Simulation summary

Sr4Bi3 (I-43d), -1.2% uniaxial strain along [111] / PBE (remark: doubtful) / DOS within ~0.4 eV of E<sub>F</sub> 0.553 states/eV per atom
Mn<sub>2</sub>HgS<sub>3</sub> (No. 44), NM calculation / r2SCAN / DOS within ~0.4 eV of E<sub>F</sub> 0.804 states/eV per atom
Ge2BiGa3Se8 (C222), on the lattice of Ge2BiSb3Se8 / LDA (remark: doubtful) / DOS within ~0.4 eV of E<sub>F</sub> 0.400 states/eV per atom
VAsBr (No. 65) / PBEsol / DOS within ~0.4 eV of E<sub>F</sub> 0.618 states/eV per atom
Ta<sub>2</sub>Nb<sub>3</sub>TiC<sub>6</sub> (No. 6), [010] axis strained uniaxially by -2.4% / r2SCAN / DOS within ~0.4 eV of E<sub>F</sub> 0.322 states/eV per atom / strain energy 11.26 meV/atom / uniaxial stress σ (positive in tension) -13.35 GPa
TiRuPt<sub>2</sub>Si<sub>8</sub> (No. 65), at a pressure of 12 GPa / PBEsol / DOS within ~0.4 eV of E<sub>F</sub> 0.333 states/eV per atom
W<sub>2</sub>MoVS<sub>8</sub> (No. 25), under biaxial strain of +1.5% in the (010) plane, other dimensions fixed / GFN1-xTB (tight binding) / DOS within ~0.4 eV of E<sub>F</sub> 0.411 states/eV per atom / strain energy 4.373 meV/atom / average in-plane normal stress (+ tensile, − compressive) 2.583 GPa
CrHfCN (No. 6), cell parameters taken from CrTiCN / PBEsol / DOS within ~0.4 eV of E<sub>F</sub> 0.353 states/eV per atom / largest on-site spin moment 1.521 μB
MnPtGe (No. 194), NM calculation / PBE (remark: doubtful) / DOS within ~0.4 eV of E<sub>F</sub> 1.585 states/eV per atom
Mg5AgAuZn5 (Pm), -0.5% biaxial strain in the (010) plane / LAK (remark: doubtful: the average over energy may be far from the value at the Fermi level itself, and can even change the other way) / DOS within ~0.4 eV of E<sub>F</sub> 0.291 states/eV per atom
Pt<sub>5</sub>Pd<sub>2</sub>NiSi<sub>8</sub> (No. 6), [010] axis strained uniaxially by +2.4% / r2SCAN / DOS within ~0.4 eV of E<sub>F</sub> 0.256 states/eV per atom
AgPd<sub>6</sub>AuSn<sub>4</sub> (No. 12), -1% equibiaxial strain in (001) / PBEsol / DOS within ~0.4 eV of E<sub>F</sub> 0.343 states/eV per atom / strain energy 1.150 meV/atom / average in-plane normal stress (+ tensile, − compressive) -0.973 GPa
Co6ZrSiGe5 (P6mm), at 2.5 GPa / PBEsol / DOS within ~0.4 eV of E<sub>F</sub> 0.687 states/eV per atom
Pt<sub>8</sub>Ga<sub>2</sub>Te (No. 123) / PBEsol / DOS within ~0.4 eV of E<sub>F</sub> 0.441 states/eV per atom
half-Heusler MnPdSb, AFM, alternating (111) planes / AM05 / DOS within ~0.4 eV of E<sub>F</sub> 0.535 states/eV per atom / largest on-site spin moment 4.187 μB; vs observed: MnPdSb (F-43m): ordered moment 3.95 μB (for Mn, XMCD sum rules)
W2MoCrC4 (Pmm2), Pmm2 order with 44% unlike pairs / r2SCAN / DOS within ~0.4 eV of E<sub>F</sub> 0.227 states/eV per atom